{"formula": "Ge₆Si₃Sn", "sg": "Cm", "case": "+2.25% shear strain between [010] and [100]", "xc": "HSE06", "average distance from each atom to its closest neighbor [Å]": 2.420, "minimum first-shell coordination distance d_min of Si [Å]": 2.398, "maximum first-shell bond length around silicon [Å]": 2.583}
{"formula": "Mg₂SiSnSr", "sg": "I4mm", "xc": "PET-OMAD-S (machine-learned potential)", "bulk modulus B [GPa]": 45}
{"formula": "AlCuNiTa", "sg": "F4̄3m", "xc": "PBEsol", "bulk modulus B [GPa]": 194}
{"formula": "NbAl", "sg": "Fd-3m", "xc": "HSE06", "remark": "without LO-TO splitting", "ω_max(Γ) [cm^-1]": 307}
{"formula": "chalcopyrite silver gallium diselenide", "sg": "I4̄2d", "case": "+0.8% uniaxial strain along [110]", "xc": "DD-r2SCANH", "computed minimum vertical band gap [eV]": 1.554, "measured": "unstrained AgGaSe2 (I-42d): band gap 1.8 eV (powder, optical band gap)"}
{"formula": "CuO₆Pb₄Zn", "sg": "C2/m", "case": "on the lattice of Ba4ZnCuO6", "xc": "HSE06", "maximum local spin moment [μB]": 0.658}
{"formula": "YPt4In", "sg": "F-43m", "xc": "GAM", "formation energy from the elements [eV/atom]": -0.64}
{"formula": "S₂SnSr", "sg": "P4/mmm", "case": "on the lattice of CaSnS2", "xc": "PBEsol", "min. optical phonon freq. at Γ (imag. as negative) [cm^-1]": -57.93}